r²SCAN+rVV10 predicts that a (111)-oriented AgCdGaTe3 surface (Cc, monoclinic) has a surface energy of 0.45 J/m².
r²SCAN gives Ag8Ta(BC4N4)7(CN)4 (R3) (remark: the magnetic order is undecided) a site magnetic moment (max.) of 0.62 Bohr magnetons, a magnetisation μ_0M of 0.02 T and a min(E_non-FM) − E_FM of 0.0 meV per magnetic atom.
r²SCAN+rVV10 predicts that InSnBi (Pnma, orthorhombic) has an average energy of a set of vacancies of 0.33 eV.
Experimentally, Pb (fcc, Fm-3m) has a vacancy formation energy of 0.54 eV (monovacancy, positron annihilation). r²SCAN+rVV10 gives the neutral vacancy in face-centered cubic metallic lead (lead chemical potential at its upper limit) a defect formation energy of 0.53 eV.
DD-r²SCANH with spin-orbit coupling predicts that LaSeS (P21/c, monoclinic) has a calculated electronic band gap of 0.43 eV.
r²SCAN+rVV10 gives Cd31Be8RuTe40 (P1, triclinic) a site magnetic moment (max.) of 2.48 Bohr magnetons, a magnetisation μ_0M of 0.00 T and a min(E_non-FM) − E_FM of -1 meV per magnetic atom.
r²SCAN+U gives Li4MnW3O12 (P1, triclinic) a net magnetization of 0.00 Bohr magnetons per atom.
r²SCAN gives barium trisulfide (BaS3) (P-421m, tetragonal) a ΔH_f of -1.28 eV atom⁻¹.
r²SCAN gives Ti3V2N3 (I4/mmm, tetragonal) a K_0 of 261 GPa.
r²SCAN gives orthorhombic aluminium molybdate a r2SCAN-calculated ε_inf of 3.04.
r²SCAN gives Nd4NiGa18 (I4/mmm, tetragonal) an elastic shear modulus of 28 GPa and a Young modulus of 75 GPa.
r²SCAN+rVV10 predicts that the (11-1) surface of K3Bi2 (C2/c) has a surface energy of 0.28 J/m².
r²SCAN+rVV10 gives Na2PbI4 (Cmmm, orthorhombic) a net magnetization of 0.00 Bohr magnetons per atom.
r²SCAN gives UCoGa (P-62m, hexagonal) a transport spin polarization (negative if minority spins dominate) of -68 %, a minimum directional plasma frequency of 2.13 eV, a max. eigenvalue of the ω_p tensor of 3.22 eV, a product of bulk resistivity and electron mean free path of 22.9 10⁻¹⁶ Ω m², a ρλ along the best axis of 14.8 10⁻¹⁶ Ω m² and a ρ_0λ along the worst transport axis of 31.6 10⁻¹⁶ Ω m².
r²SCAN predicts that a (010)-oriented Sc15OsMo8O48 surface (Fmm2, orthorhombic) has a surface energy of 0.96 J/m².
r²SCAN predicts that Ti4GeN3 (P63/mmc, hexagonal) has a ΔH_f of -1.62 eV atom⁻¹.
r²SCAN+rVV10 gives Er5In2Sb2 (Cmce, orthorhombic) a ΔH_f of -0.92 eV atom⁻¹.
r²SCAN gives the (11-20) surface of Cd4TeS3 (R3m) a VBM depth below vacuum of 5.67 eV.
r²SCAN gives BaAg2 (Imma, orthorhombic) a density ρ of 6.87 g/cc, a signed distance to the hull of all other phases (positive above) of 8 meV atom⁻¹, an E_coh of 2.87 eV atom⁻¹ and a D(E_F) of 0.32 per eV per atom.
Measurements on Bi2WO6 (Pca21) find a formation enthalpy of -1441 kJ/mol, or -1.659 eV/atom (oxide-melt solution calorimetry). r²SCAN gives Bi2WO6 (Pca21) a ΔH_f of -1.84 eV atom⁻¹.
r²SCAN gives Ga2GeSe (I-42d, tetragonal) a calculated E_g^dir of 0.84 eV.
r²SCAN gives CaGeN (P4/nmm, tetragonal) a density ρ of 4.42 g/cc, a signed distance to the hull of all other phases (positive above) of 29 meV atom⁻¹, an E_coh of 4.36 eV atom⁻¹ and a D(E_F) of 0.17 per eV per atom.
the study of doping limits (r²SCAN+rVV10, against HSE06's band edges) predicts that Sn3O4 (P21/c) has an n-type doping limit below the conduction band minimum of -0.30 eV, a p-type dopability limit above the valence band edge of 0.10 eV and a doping limit (lesser of n-type and p-type) of -0.30 eV.
r²SCAN gives a (10-11)-oriented niobium indium carbide MAX phase surface a surface energy of 1.98 J/m².
r²SCAN gives Ti7Rh (Immm, orthorhombic) a site magnetic moment (max.) of 0.29 Bohr magnetons, a magnetisation μ_0M of 0.00 T, a magnitude of the spin polarisation P at the Fermi energy of 0.00 % and a min(E_non-FM) − E_FM of -5 meV per magnetic atom.
r²SCAN+D4 gives NbSe5 (Cmcm, orthorhombic) a density ρ of 5.36 g/cc, a signed distance to the hull of all other phases (positive above) of 66 meV atom⁻¹ and a D(E_F) of 0.24 per eV per atom.
Experimentally, Er2Si2O7 (P21/c) has a volume of 12.69 Å³/atom (diffraction). r²SCAN predicts that gamma-erbium pyrosilicate has a volume per atom of 12.6 Å³ per atom.
r²SCAN+rVV10 gives Zr2NiAl3 (R-3m, rhombohedral) an elastic shear modulus of 97 GPa and a Young modulus of 234 GPa.
the study of adsorption in HSE06+D4 (starting from r²SCAN+rVV10's structures) gives a (11-20)-oriented CuPt-ordered GaAs0.5P0.5 surface an E_ads(O) from HSE06+D4 of 0.76 eV, an E_ads(S) from HSE06+D4 of -0.27 eV and an E_ads(O) − E_ads(S) (HSE06+D4) of 1.03 eV.
HSE06+D3 gives InSiSe3 (R-3, rhombohedral) a calculated E_g^dir of 2.25 eV, a calculated band gap in the presence of spin-orbit coupling of 1.73 eV, a density ρ of 5.36 g/cc and a signed distance to the hull of all other phases (positive above) of -59 meV atom⁻¹.
r²SCAN gives BiSc3Te2 (R-3m, rhombohedral) a volume per atom of 26.2 Å³ per atom.
r²SCAN gives ordered Hf2.5Zr0.5C2N (C2/m, monoclinic) a ΔH_f of -1.41 eV atom⁻¹.